Crystal & Space group & Case & Functional & Remark & Result & expt. \\
\hline
MnTiPt$_2$Mg$_2$O$_8$ & #12 & - & GGA-PBEsol & - & mean distance from Ti to its 6 nearest neighbours 1.992 Å; mean distance from Mn to its 6 nearest neighbours 2.182 Å & - \\
GaInO$_3$ & #8 & neutral missing In atom (VIn) (4-fold site), 30-atom supercell & PBE0@PBE & doubtful & computed widest gap near the Fermi level 1.648 eV & undoped GaInO3 (β-Ga2O3 type, C2/m): band gap 3.3 eV (approximate) \\
Rb8SnGeS8 & F-43m & - & GGA-PBEsol & - & density 3.234 g/cm³; mean distance to the nearest neighbour 2.753 Å; lattice constant a 13.24 Å; mean distance from Ge to its 4 nearest neighbours 2.253 Å; mean distance from Sn to its 4 nearest neighbours 2.405 Å & - \\
SnPdAg$_2$(11-20) surface & #156 & d$_{slab}$ = 4.6 Å & GGA-PBEsol & - & surface energy 0.92 J/m2 & - \\
NiPtGe(100) surface & #59 & d$_{slab}$ = 7.0 Å & GGA-PBE & - & work function 4.79 eV & - \\
AlB$_3$N$_4$ & #6 & neutral missing B atom (VB) (site 3 of 3), 32-atom supercell, elemental reference states & vdW-DF-C09 & doubtful: it includes the strain energy of another functional's geometry & formation energy 8.18 eV & - \\
CoTiGe & #189 & - & DFT-LDA & - & volume 13.0 Å³/atom & - \\
6H-ZnS & P63mc & - & GGA-PBE & - & lattice constant a 3.845 Å; lattice constant c 18.86 Å; density 4.019 g/cm³; mean distance to the nearest neighbour 2.355 Å; shortest distance between two atoms 2.355 Å & a = 3.821, c = 18.73 Å (6H), density 4.099 g/cm³ (6H) \\
chalcopyrite GaCuS$_2$ & - & - & PET-OMat-S (machine-learned potential) & - & volume 19.1 Å³/atom & volume 18.75 Å³/atom (diffraction) \\
Ta2VC3 & P-3m1 & - & MACE-MPA-0 (machine-learned potential) & - & shear modulus (Hill average) 199.1 GPa; Young's modulus (Hill average) 496.8 GPa; elastic constant C11 589.7 GPa; elastic constant C12 183.2 GPa; elastic constant C13 216.0 GPa; elastic constant C33 545.1 GPa & - \\
SnSi$_3$CGe$_3$ & #8 & - & GGA-PBEsol & - & shortest distance between two atoms 1.899 Å & - \\
HfZr2TaS8 & P2 & sheet, 1 layer & PBE+D3(BJ) & - & cleavage energy 0.45 J/m2 & - \\
MgZnCl4 & C2/m & sheet, 1 layer & DFT-LDA & - & ionization potential 8.09 eV & - \\
NbSiC2 & R3m & (11-20) surface, 8.0 Å film & r²SCAN & - & density of states within about 0.2 eV of the Fermi level 0.249 states/eV per atom & - \\
TiHfSi$_4$(010) surface & #38 & d$_{slab}$ = 5.4 Å & r²SCAN & - & density of states within about 0.2 eV of the Fermi level 0.777 states/eV per atom & - \\
orthorhombic NiGe(001) surface & #62 & d$_{slab}$ = 11.5 Å & GGA-PBEsol & - & surface energy 1.68 J/m2 & - \\
Ti2TaAlC2 & P63mc & - & GGA-PBE & - & density of states within about 0.4 eV of the Fermi level 0.323 states/eV per atom & - \\
Zn5S2Se2Te & I-4m2 & - & AM05 & doubtful & hole mass (harmonic mean over directions) 0.527 m_e & - \\
MnSiSb$_2$ & #156 & - & GGA-PBEsol & - & volume 26.5 Å³/atom & - \\
K5Sr2Bi3 & I4/mmm & - & GGA-PBEsol & without LO-TO splitting & highest zone-center phonon 127 cm-1 & - \\
C & R-3 & (10-11) surface, 7.1 Å film, hydrogen-capped & GGA-PBEsol & - & distance between the film's outermost nuclei other than H 6.223 Å; shortest distance between two atoms other than H 1.455 Å & - \\
Zn$_7$HgSe$_7$S & #6 & - & GGA-PBE & - & mean distance from S to its 4 nearest neighbours 2.406 Å; mean distance from Se to its 4 nearest neighbours 2.513 Å & - \\
Sc$_2$SeTe$_2$ & #166 & sheet, 1 layer thick & SevenNet-0 (machine-learned potential) & doubtful: it includes the strain energy of another functional's geometry & formation energy -1.41 eV/atom & - \\
Ti2CN & R-3m & (10-10) surface, 4.3 Å film & GGA-PBEsol & - & work function 4.03 eV & - \\